1. ST12 Ge, under biaxial strain of +0.5% in the (001) plane: r2SCAN+rVV10 calculated smallest direct gap 0.733 eV
2. YSbO4 [I41/amd]: HSE06 calculated smallest direct gap 4.336 eV, hole mass (harmonic mean over directions) 1.732 m_e
3. 6H hexagonal perovskite Ba3SrTa2O9: B3PW91 calculated smallest direct gap 6.109 eV
4. ordered PbZnS1.5Se0.5 [R3m]: HSE06 calculated smallest direct gap 1.398 eV
5. 2H-YCuO2 [P63/mmc], +2.4% biaxial strain in the (10-10) plane, other dimensions held: HSE06 calculated smallest direct gap 4.146 eV
6. Ta2O5 [C2/m]: HSE06 (remark: doubtful: a label or description may not fit the structure that was computed) calculated smallest direct gap 4.758 eV [observed: Ta2O5 (Amm2): band gap 4.0 eV (powder, diffuse reflectance)]
7. Pb2MgSnTe4 [R3m], lattice parameters set to Pb2CdSnTe4 values: AM05 calculated smallest direct gap 0.581 eV
8. W2CrSe4Te2 [P3m1], at 6 GPa: HSE06 calculated smallest direct gap 1.346 eV